Computed values

Calculations on the sodium magnesium chloride Na2MgCl4 (space group Pbam) with a hybrid's calculation of manganese's light (HSE06 ΔSCF on r2SCAN+U's structure, scaled to measurement) yield a Mn²⁺ emission energy of 1.99 eV. Calculations on CdSO4 (space group Cmcm) with a hybrid's calculation of manganese's light (HSE06 ΔSCF on r2SCAN+U's structure, scaled to measurement) yield a Mn²⁺ emission energy of 2.44 eV. With a hybrid's calculation of manganese's light (HSE06 ΔSCF on r2SCAN+U's structure, scaled to measurement), we obtain for Cd3Zn3(BO3)4 (space group R3) a Mn²⁺ emission energy of 1.84 eV. With a hybrid's calculation of manganese's light (HSE06 ΔSCF on r2SCAN+U's structure, scaled to measurement), we obtain for Pb3ZnP5O9N5 (space group P1) a Mn²⁺ emission energy of 2.04 eV. With a hybrid's calculation of manganese's light (HSE06 ΔSCF on r2SCAN+U's structure, scaled to measurement), we obtain for the zinc tin fluoride Zn2SnF6 (space group P-31m) a Mn²⁺ emission energy of 1.96 eV. With a hybrid's calculation of manganese's light (HSE06 ΔSCF on r2SCAN+U's structure, scaled to measurement), we obtain for ordered Mg0.5Cd0.5Cl2 (space group P2/m) a Mn²⁺ emission energy of 1.88 eV. Calculations on orthorhombic CsCaI3 (space group Pnma) (ion: Mn2+) with a hybrid's calculation of manganese's light (HSE06 ΔSCF on r2SCAN+U's structure, scaled to measurement) yield a Mn²⁺ emission energy of 2.21 eV.